DFT results

orthorhombic CrVO4 (Cmcm); r2SCANh; band gap by r2SCANh 3.26 eV; excess of the least direct gap over the band gap by r2SCANh 0.24 eV [measured: optical gap = 2.62 eV (from a Tauc plot for direct transitions, at room temperature, by optical absorption, on a pressed polycrystalline pellet)]
PdCrO$_2$ delafossite, neutral O-site vacancy, O-rich; r2SCAN; defect formation energy 4.52 eV
copper aluminum disulfide (P3m1); r2SCAN+rVV10; bulk modulus 102 GPa [measured: CuAlS2 (chalcopyrite, I-42d): bulk modulus = 94 GPa]
Co$_2$(SeO$_3$)(TeO$_3$) (R3); r2SCAN+U+rVV10; bulk modulus 45 GPa